Simulation summary

Formula & Symmetry & Case & lab value & Functional & Remark & Result \\
\hline
ordered BiSbSe$_{0.25}$S$_{0.25}$Te$_{2.5}$ & P1 & - & - & SevenNet-l3i5+D3(BJ) (machine-learned potential) & - & Voigt–Reuss–Hill shear modulus 15.54 GPa; E$_{VRH}$ 40.84 GPa; highest phonon frequency at q = 0 for the cell used in the calculation 204.2 cm-1; ΔE$_{mix}$ vs. Cm Bi$_{2}$Sb$_{2}$SeTe$_{5}$ and Cm Bi$_{2}$Sb$_{2}$STe$_{5}$ -0.023 meV per atom \\
Al$_{2}$Cu & Cmcm & - & Al2Cu (I4/mcm): volume 14.96 Å³/atom (diffraction) & r²SCAN+D3(BJ)-ATM & - & volume 14.0 Å3/atom \\
ordered Ge$_{0.75}$Si$_{0.25}$ & P6$_{3}$mc & (10$\bar{1}$0)-oriented surface, film thickness: 10.2 Å, termination: H & - & WC & - & valence band maximum below the vacuum level 4.36 eV \\
SnSi4Ge5 & Imm2 & neutral Si-on-Ge antisite (site 2 of 5), 30-atom cell, from the pure elements & - & DFT (PBEsol) & - & energy of formation 0.06 eV \\
OsSb2 & Pnnm & (100) surface, 11.9 Å film & - & r2SCAN meta-GGA & - & mean NN distance 2.597 Å; height difference between the highest and lowest nuclei in the film 11.22 Å; shortest nearest-neighbor distance 2.553 Å \\
SnGe3C4 & Pm & Al substituting for Ge (site 1 of 3), 1 in 12 & - & PBE+D3(BJ) & doubtful: it includes the strain energy of another functional's geometry & ΔE$_{sub}$ -0.77 eV \\
MoAl5 & P6322 & neutral Al-on-Mo antisite, 48-atom cell & - & DFT (PBEsol) & - & electronic density of states near the Fermi level (within about 0.4 eV) 0.282 states/eV per atom \\
ordered Sn$_{0.125}$Si$_{0.875}$ & P$\bar{4}$3m & phosphorus substituting for silicon (P$_{\mathrm{Si}}$) (next to 4 Si), 1/28 substitution & - & DFT (PBEsol) & - & ΔE$_{sub}$ 0.29 eV \\
Hf2Zr2Se5S3 & - & sheet & - & TPSS & - & EA 5.14 eV \\
Sc4SeS5 & - & neutral S vacancy (site 3 of 5) in a sheet, 30-atom cell & - & HSE06 hybrid DFT & doubtful & valence band maximum below the vacuum level 5.13 eV \\
ScNbN$_{2}$Br$_{2}$ & Pmm2 & - & - & PBE+D3(BJ) & without LO-TO splitting & top zone-centre optical mode 646 cm-1 \\
Fe$_{2}$Co & Fmmm & (100)-oriented surface, film 5.7 angstroms in thickness & - & DFT (PBE) & - & total magnetic moment per atom 2.44 Bohr magnetons per atom \\
YCo$_{2}$B$_{2}$ & I4/mmm & - & - & DFT (PBEsol) & - & electronic density of states near the Fermi level (within about 0.2 eV) 0.342 states/eV per atom \\
LiInO2 & R-3m & (11-20) surface, 9.5 Å film & - & DFT-LDA & - & valence band maximum below the vacuum level 5.81 eV \\
nickel monoaluminide & Cmmm & palladium substituting for nickel (Pd$_{\mathrm{Ni}}$), -2% equibiaxial strain parallel to (110), Pd doping level 6.25% & - & DFT (PBE) & - & electronic density of states near the Fermi level (within about 0.4 eV) 0.421 states/eV per atom \\
Hf4CN3 & Pm-3m & - & - & WC & - & electronic density of states near the Fermi level (within about 0.4 eV) 0.261 states/eV per atom \\
magnesium germanium nitride & P3m1 & (11$\bar{2}$0)-oriented surface, film 11.2 angstroms in thickness & - & DFT (PBE) & - & valence band maximum below the vacuum level 4.77 eV \\
SnSiGe2 & I-42d & (110) surface, 8.4 Å film, hydrogen-capped & - & PET-OMat-S (machine-learned potential) & - & surface formation energy with respect to the bulk and H$_{2}$ molecules 0.252 J m-2 \\
orthorhombic TiNiSi & Pnma & (001)-oriented surface, film 10.4 angstroms in thickness & - & DFT (PBEsol) & - & E$_{vac}$ − E$_{F}$ 4.01 eV \\
AuCuAl$_{4}$ & I422 & (100)-oriented surface, film 9.2 angstroms in thickness & - & DFT (PBEsol) & - & surface energy γ 1.29 J m-2 \\
ordered Ge$_{0.25}$Si$_{0.75}$O$_{2}$ & P2/m & neutral silicon vacancy (V$_{\mathrm{Si}}$) (site 1 of 2), 48-atom supercell & - & DFT (PBEsol) & doubtful: the moment doesn't fit the electron count, so bands are partly filled on this k-mesh & net spin magnetic moment per cell 3.004 Bohr magnetons; highest spin moment of any atom 0.346 Bohr magnetons \\
Sb$_{3}$AsO$_{6}$ & P2$_{1}$ & - & - & rSCAN & doubtful: it includes the strain energy of another functional's geometry & ΔE$_{mix}$ vs. P21/c As$_{2}$O$_{3}$ and P21/c Sb$_{2}$O$_{3}$ -0.303 meV per atom \\
MgBe2B2O6 & Pnnm & - & - & r2SCAN meta-GGA & doubtful: it includes the strain energy of another functional's geometry & ΔE$_{mix}$ vs. Pnnm Mg$_{3}$B$_{2}$O$_{6}$ and Pnnm Be$_{3}$B$_{2}$O$_{6}$ 97.89 meV per atom \\
indium sesquioxide & Pbcn & neutral oxygen vacancy (V$_{\mathrm{O}}$) (site 1 of 2), O-rich environment, 40 atoms per supercell & - & DFT (PBEsol) & - & energy of formation 3.73 eV \\
manganese sulphate & Cmcm & - & ordered moment 4.8 μB (for Mn, 4.2 K, neutron powder diffraction) & DFT (PBEsol) & - & highest spin moment of any atom 4.429 Bohr magnetons \\
Ag6AsPS6 & R3 & - & - & PET-OMat-S (machine-learned potential) & doubtful: it relaxed to a cell whose proportions differ from the given one's by over 8% & B$_{0}$ 25 GPa \\
molybdenum mononitride & P6$_{3}$/mmc & carbon substituting for nitrogen (C$_{\mathrm{N}}$), 1/16 substitution & - & WC & doubtful: it includes the strain energy of another functional's geometry & ΔE$_{sub}$ 0.93 eV \\
InGa$_{2}$Al$_{3}$N$_{6}$ & Cm & neutral nitrogen vacancy (V$_{\mathrm{N}}$) (next to 3 Al and 1 Ga), 36 atoms per supercell, pure elements as reference & - & DFT (PBE) & - & energy of formation 4.80 eV \\
rock salt zinc(II) oxide & Fm$\bar{3}$m & (001)-oriented surface, film 6.5 angstroms in thickness & ZnO (P63mc): ionisation energy 7.4 eV & DFT (PBE) & - & valence band maximum below the vacuum level 5.16 eV \\
ordered Mg$_{0.5}$Zn$_{0.5}$O & P3m1 & indium substituting for zinc (In$_{\mathrm{Zn}}$), 1/9 substitution & - & DFT (PBEsol) & - & ΔE$_{sub}$ 1.06 eV \\
CaGeSi & R3m & - & - & r2SCAN meta-GGA & - & electronic density of states near the Fermi level (within about 0.2 eV) 0.156 states/eV per atom; average Fermi velocity 4.160 10⁵ m/s \\
ordered Ta$_{0.5}$Nb$_{0.5}$Ru & P4/mmm & (110)-oriented surface, film 8.7 angstroms in thickness & - & DFT (PBE) & - & electronic density of states near the Fermi level (within about 0.2 eV) 0.965 states/eV per atom \\